Computed values

Within GGA-PBE, Zr3Sb in Pm-3n is found to have a formation energy from the elements of -0.4 eV/atom.
SrAg5 in P6/mmm was studied in GGA-PBE, where its volume equals 22 Å³ per atom. When it is measured, the volume is 21.47 Å³/atom (diffraction).